## IrPdGe2 (Pmc21), (010) surface, 12.4 Å film
GGA-PBEsol results
electronic density of states near the Fermi level (within about 0.2 eV): 0.226 states/eV per atom

## monoclinic ordered Sn₀.₅Ge₀.₅O₂ (Pc, no. 7)
r2SCAN+D3(BJ)-ATM results
remark: doubtful
orientationally averaged effective hole mass (harmonic average): 3.576 m₀

## Al2Cu, (001) film, about 13 Å thick ({111} on the underlying cubic axes), with Ni for the outermost Cu
GGA-PBEsol results
mean NN distance: 2.528 Å
out-of-plane distance between the outermost atoms: 11.11 Å
distance from a substituted site to the nearest host atom in the film: 2.441 Å

## monoclinic ordered Bi₂S₁.₅Te₁.₅ (C2/m, no. 12), free-standing 2D crystal, 1L
DFT-LDA results
VBM depth below vacuum: 5.96 eV

## CrB-type strontium monosilicide
PBE+D3 results
electronic density of states near the Fermi level (within about 0.2 eV): 0.377 states/eV per atom

## orthorhombic NiPdFeMn (Pmm2, no. 25), (110) slab, 4.3 Å thick film
GGA-PBEsol results
WF: 4.68 eV

## rhombohedral ordered Ga₀.₅Al₀.₅ (R3̄m, no. 166), Ge_Ga, 1 in every 16 substituted
GGA-PBEsol results
remark: doubtful
electronic density of states near the Fermi level (within about 0.4 eV): 0.385 states/eV per atom

## trigonal bismuth telluroiodide (P3m1, no. 156), free-standing 2D crystal, 1L
PBE+D3(BJ) results
cleavage energy E_cl: 0.30 J m⁻²

## In3AlNP3 (Amm2)
GGA-PBE results
lattice parameter a: 3.959 Å
b-axis lattice constant: 7.969 Å
lattice constant c: 11.25 Å

## pyrite-type CdSe₂, (001) slab, 6.7 Å thick film
GGA-PBE results
mean NN distance: 2.519 Å
slab thickness d between the centres of the outermost atoms: 5.010 Å
minimum interatomic distance: 2.410 Å

## monoclinic Zn₂MgO₃ (Cm, no. 8), neutral Mg_Zn (site 3 of 4), 36 atoms per supercell
revPBE results
calculated maximum bandgap in the neighbourhood of the Fermi energy: 1.789 eV
calculated occupied-unoccupied gap: 1.789 eV
observed: Zn2MgO3 (alloy, P63mc): band gap = 3.99 eV (film, optical transmission)

## monoclinic MoSeTe (Cm, no. 8), neutral V_Mo (next to 1 Se and 5 Te), 24 atoms per supercell
r2SCAN+rVV10 results
average outward movement of the atoms coordinating the defect site: -0.068 Å
maximum host-atom displacement: 0.389 Å

## A15 OsNb₃, neutral V_Os, 32 atoms per supercell
GGA-PBE results
electronic density of states near the Fermi level (within about 0.4 eV): 0.797 states/eV per atom

## monoclinic magnesium metasilicate (C2/m, no. 12), neutral V_O (next to 1 Mg and 2 Si), 30 atoms per supercell
HSE06@PBE results
calculated maximum bandgap in the neighbourhood of the Fermi energy: 3.398 eV
calculated occupied-unoccupied gap: 3.398 eV
observed: undoped MgSiO3 (enstatite, Pbca): band gap = 8.8 eV (300 K, normal-incidence specular reflectance)

## rhombohedral AlGaIn₂Sb₄ (R3m, no. 160), (112̄0) slab, 4.6 Å thick film
revPBE results
calculated VBM–CBM gap: 1.28 eV

## trigonal TiSiC₂ (P3m1, no. 156), B_C (next to 3 Si and 1 Ti), x_B = 6.25%
r²SCAN results
lattice parameter a: 3.219 Å
lattice constant c: 10.56 Å
⟨d_NN⟩ (dopant site, 4-fold coordination): 2.030 Å
per-atom volume change ΔV/V_0: 1.261 %

## rhombohedral CdPbSeTe (R3m, no. 160), (112̄0) slab, 8.7 Å thick film
revPBE results
VBM depth below vacuum: 5.02 eV

## AlH3 (Pnnm), (100) surface, 8.1 Å film
GGA-PBE results
calculated lowest direct bandgap: 3.030 eV
observed: bulk AlH3 (R-3c): optical gap = 3.72 eV (powder, UV-vis diffuse reflectance absorption edge)

## D022 vanadium trialuminide, (100) slab, 5.7 Å thick film
GGA-PBE results
WF: 4.40 eV

## hexagonal NbZrN₂ (P6̄m2, no. 187)
PET-OMat-S (machine-learned potential) results
mean atomic volume: 11.5 A^3/atom

## trigonal ordered Mg₀.₅Zn₀.₅Se (P3m1, no. 156), (112̄0) slab, 10.4 Å thick film
r²SCAN results
VBM depth below vacuum: 6.22 eV

## rhombohedral Zn₄MgSSe₄ (R3m, no. 160), Bi_Zn (site 2 of 4), 1 in every 12 substituted
GGA-PBEsol results
substitution energy: 2.24 eV

## Sn3Ge2SiN8 (Pm), neutral Sn interstitial, 28-atom cell, from the pure elements
DFT-LDA results
remark: doubtful: it includes the strain energy of another functional's geometry
E_f: 1.96 eV

## niobium dioxide, free-standing 2D crystal
GGA-PBEsol results
WF: 7.11 eV